Computed values

In experiments on LiCl (Fm-3m), the volume is 17.00 Å³/atom (diffraction). r2SCAN meta-GGA predicts that rock salt lithium chloride has a volume of 16 Å³ per atom.